Q: What does PBEsol+DMFT give for VSe (P6_3/mmc, hexagonal) (uniaxial strain ε = +1.6% along [1-100]) (remark: not the ground state)?
A: The largest local d moment surviving at long times in the paramagnet is 2.949 μ_B and the maximum instantaneous local moment of a d shell is 3.099 μ_B.

Task: estimate the HSE06+D3 result for β-acetonitrile (C2H3N) (remark: doubtful: two programs disagree under rVV10).
Answer: unit cell dimension a 6.007 Å
As measured, C2H3N (Cmc21) has a = 6.187, b = 5.282, c = 7.887 Å (206 K, diffraction, on the paper's own axes).

Task: estimate the r²SCAN result for CsMgBiCl6 (P312, trigonal) (3 GPa).
Answer: volume per atom 29.3 Å³ per atom

Task: estimate the optB88-vdW result for La2Ir3CuGa4 (P-4m2).
Answer: calculated electronic band gap 0.00 eV